Simulation summary

formula & symmetry & system & experimental value & method & remark & result \\
\hline
scheelite-type LiBiF$_{4}$ & - & (001) surface plane, film 5.6 angstroms in thickness & - & r²SCAN & - & electron affinity χ 2.97 eV \\
HfTiSi & - & (101)-cut slab, approximately 10 Å thick, indexed in the ordered unit cell, with Ta on the outermost Ti sites & - & r²SCAN & - & work function φ 3.45 eV \\
PdCu$_{5}$Zn$_{6}$ & No. 65 & - & - & SG4 & doubtful: it includes the strain energy of another functional's geometry & E$_{f}$ -0.17 eV per atom \\
Ni$_{2}$AgAl$_{3}$ & No. 123 & (110) surface plane, film 8.1 angstroms in thickness & - & MACE-MPA-0 (machine-learned potential) & - & E$_{surf}$ 1.26 J m-2 \\
MgZnO$_{2}$ & No. 186 & neutral Cu interstitial, 32-atom supercell & Mg0.5Zn0.5O (alloy): band gap = 4.5 eV (film) & r²SCAN & - & theoretical largest spacing between adjacent energy levels near the Fermi level 1.815 eV; theoretical E$_{gap}$ (HOMO-LUMO) 0.000 eV \\
KZrF$_{5}$ & No. 71 & (001) surface plane, film 4.6 angstroms in thickness & - & HSE & - & theoretical direct band gap 8.033 eV \\
Sc3Au2Cu & P4/mmm & - & - & HSE & - & average DOS within approximately ±0.2 eV of the Fermi level 0.500 states/eV per atom \\
Y2InAlN4 & Pm & neutral Y vacancy (site 1 of 2), 32-atom cell, from the pure elements & - & vdW-DF & doubtful: it includes the strain energy of another functional's geometry & formation enthalpy 8.69 eV \\
Re2S3Te & P-1 & I substituting for S (site 2 of 3), 1 in 18 & - & SOGGA & - & net spin magnetization integrated over the cell 0.998 μB; largest single-site spin moment (m$_{max}$) 0.451 μB \\
Ir$_{2}$Cu$_{2}$SO$_{5}$ & No. 8 & - & - & SevenNet-l3i5 (machine-learned potential) & doubtful: it relaxed to a cell whose proportions differ from the given one's by over 8% & bulk modulus K 85 GPa \\
Mg$_{2}$Zn$_{5}$STe$_{6}$ & No. 160 & neutral Te-site vacancy (site 2 of 6), 42-atom host supercell, chemical potentials taken from the elemental phases & - & DFT-LDA & doubtful: it includes the strain energy of another functional's geometry & formation enthalpy 2.79 eV \\
FeCo$_{3}$ & No. 139 & (100) surface plane, film 3.5 angstroms in thickness & - & HSE & - & theoretical band gap E$_{g}$ 0.00 eV \\
SrMgIrO6 & P312 & neutral O vacancy, 27-atom cell & - & r²SCAN & - & average outward displacement of the defect's nearest neighbors 0.277 Å; maximum host-atom displacement Δr$_{max}$ 0.380 Å \\
TaMoTe4 & - & Bi substituting for Te (site 2 of 4) in a sheet, 1 in 24 & - & HSE & doubtful & work function φ 4.99 eV \\
InGaAlAs$_{3}$ & No. 156 & (11$\bar{2}$0) surface plane, film 4.1 angstroms in thickness & - & PBEsol+D3(BJ) & - & theoretical band gap E$_{g}$ 1.77 eV \\
ScTaFe$_{4}$ & No. 216 & substitutional Hf on the Ta site, site fraction 1/4 & - & r²SCAN & - & average DOS within approximately ±0.4 eV of the Fermi level 0.504 states/eV per atom; spin polarisation near the Fermi level 7.39 %; largest single-site spin moment (m$_{max}$) 2.462 μB \\
Nb$_{2}$Ru$_{2}$Au & No. 127 & neutral Ru-on-Nb antisite, 30-atom supercell & - & GGA-PBEsol & - & average DOS within approximately ±0.4 eV of the Fermi level 0.711 states/eV per atom \\
InAl3AsSb3 & P1 & Se substituting for As, 1 in 4 & - & revTPSS & doubtful: it includes the strain energy of another functional's geometry & substitution energy E$_{sub}$ 0.30 eV \\
Sr2HfBiO6 & P21/c & - & - & GGA-PBEsol & - & volume 14.4 Å3/atom \\
FeCoSn$_{4}$ & No. 97 & neutral Sn-site vacancy, 24-atom host supercell, chemical potentials taken from the elemental phases & - & vdW-DF-cx & doubtful: it includes the strain energy of another functional's geometry & formation enthalpy 1.37 eV \\
MgAlB$_{4}$ & No. 191 & - & - & OFR2 & - & average DOS within approximately ±0.4 eV of the Fermi level 0.118 states/eV per atom \\
GaAl2N3 & Cc & - & GaAl2N3 (alloy, P63mc): band gap = 4.87 eV (film, optical transmittance and reflectance) & HSE & - & theoretical band gap E$_{g}$ 4.59 eV \\
Ca$_{5}$Sn$_{3}$H & No. 69 & neutral H-site vacancy, 36-atom supercell & - & HISS & - & average DOS within approximately ±0.4 eV of the Fermi level 0.372 states/eV per atom \\
ScTe$_{3}$ & No. 63 & ultrathin sheet, layer number N = 1 & - & DFT-LDA & doubtful: it includes the strain energy of another functional's geometry & E$_{f}$ -0.72 eV per atom \\